Calculated properties

At the DFT (r2SCAN) level, Ca5Mg [P-62m, #189] shows a density of 1.59 g/cm³.
At the r²SCAN+rVV10 level, AgInTe2 [Pma2] shows a formation energy of -0.3 eV/atom. As measured, AgInTe2 (I-42d) has a formation enthalpy of -115 kJ/mol (at 298 K, by electromotive force measurements).
According to DFT (r2SCAN), Heusler Ni2ZrGa has a volume of 14 Å³/atom. In the lab, Ni2ZrGa (Fm-3m) shows a volume of 14.21 Å³/atom (diffraction).
At the DFT (r2SCAN) level, Ta4PdSi [P4/mcc] (no spin) shows a shear modulus of 81 GPa and a Young's modulus of 217 GPa.
At the DFT (r2SCAN) level, CuCr2Se3Cl [Ima2, #46] shows a largest atomic moment of 2.99 μB, a magnetisation of 0.49 T and a lead of parallel spins over the best other order of 10 meV per magnetic atom. Experiment gives CuCr2Se3Cl (spinel, Fd-3m) a saturation moment per atom of 0.629 μB.
According to r²SCAN+U, VClF2 [Ima2, #46] has a calculated band gap of 1.5 eV.
At the r²SCAN+U level, Co3Fe6Ga3O16 [R3m, #160] shows a density of 5.44 g/cm³ and an energy above competing phases of 16 meV/atom.
According to DFT (r2SCAN), double perovskite Rb2KScF6 [Fm-3m, #225] has an electronic permittivity by r2SCAN of 2.03.
According to r²SCANh, Sr3SnH2 [Cmcm, #63] has a volume of 27 Å³/atom.
At the DFT (r2SCAN) level, Pd2CuCd [Fm-3m] shows a formation energy of -0.3 eV/atom.
According to DFT (r2SCAN), HfNi4Al8 [I4/mmm, #139] has a density of 5.89 g/cm³, an energy above competing phases of 33 meV/atom, a cohesive energy of 4.71 eV/atom and a states at Fermi level of 0.43 per eV per atom.
According to DFT (PBE), LaAuZn [P63/mmc, #194] has a volume of 24 Å³/atom.
At the r²SCAN+rVV10 level, ZnMn2O4 [I41/amd] shows a formation energy of -2.0 eV/atom. Experiment gives ZnMn2O4 (I41/amd) a formation enthalpy of -1337 kJ/mol (hetaerolite, 298.15 K).
According to DFT (r2SCAN), SrNpF5 [Cc, #9] (remark: the magnetic order is undecided) has a magnetic moment of 0.6 μB/atom.
At the DFT (PBE) level, KNaO [P4/nmm, #129] shows a volume of 17 Å³/atom.
According to hybrid DFT (HSE06), TaTeCl [P31m, #157] has a calculated least direct gap of 0.92 eV.
At the r²SCAN+U level, Fe2O3 (iron(III) oxide) [C2, #5] shows a magnetic moment of 0.5 μB/atom. Measurements on Fe2O3 (γ (maghemite)) find a saturation moment per atom of 0.478 μB (0 K).
At the DFT (r2SCAN) level, HfRh3C [Pm-3m, #221] shows a largest atomic moment of 0.07 μB, a magnetisation of 0.06 T, a size of the spin polarisation at Fermi level of 9 % and a lead of parallel spins over the best other order of 1 meV per magnetic atom.
At the DFT (r2SCAN) level, SrFeRhAs2 [I-4m2, #119] shows a formation energy of -0.7 eV/atom.
At the r²SCAN+U level, CsCrF6 [R3m, #160] shows a formation energy of -2.6 eV/atom.
At the PET-MAD, harmonic (on a structure that the potential relaxed and DFT didn't) level, K2Ba3S6 [Pmm2, #25] shows a lowest optical phonon at Γ (negative if imaginary) by a learned potential of 38 cm⁻¹, a highest phonon at Γ without the LO shift by a learned potential of 463 cm⁻¹, a lowest phonon among the waves that double the cell (negative if imaginary) by a learned potential of 17 cm⁻¹, a most imaginary phonon (negative, or 0 if there is none) by a learned potential of 0 cm⁻¹, a top of the phonon spectrum by a learned potential of 463 cm⁻¹ and a mean phonon frequency by a learned potential of 149 cm⁻¹.
According to hybrid DFT (HSE06), TlWSe2Cl [Pca21, #29] has a calculated least direct gap of 2.02 eV.
At the r²SCAN+U level, NiAlCrO4 [P4122] shows a volume of 10 Å³/atom.
At the G0W0 with the Bethe-Salpeter equation (from r²SCAN) level, Li3Sc3Te2O12 [R3] shows an energy of the lowest direct exciton by G0W0 and the Bethe-Salpeter equation of 5.28 eV and a calculated binding energy of the exciton that the optical gap counts of 1.17 eV.